Simulation summary

ordered Mg0.5Zn0.5O(110) slab (P4/mmm), slab thickness = 10.6 Å | HSE06@PBE | calculated minimum direct band gap: 4.306 eV; vs experimental value: Mg0.5Zn0.5O (alloy, P63mc): band gap 4.5 eV (film)
ordered Cd0.5Zn0.5Te(11-20) slab (P3m1), slab thickness = 4.4 Å | HSE06@PBE | calculated minimum direct band gap: 3.188 eV
gamma-lithium metaborate(110) slab, slab thickness = 6.0 Å | HSE06@PBE | calculated minimum direct band gap: 7.267 eV; vs experimental value: bulk LiBO2 (P21/c): optical gap 7.56 eV (vacuum-UV transmission cutoff)
CdHgSTe(11-20) slab (P3m1), slab thickness = 8.9 Å | r2SCAN+D4 | calculated minimum direct band gap: 1.335 eV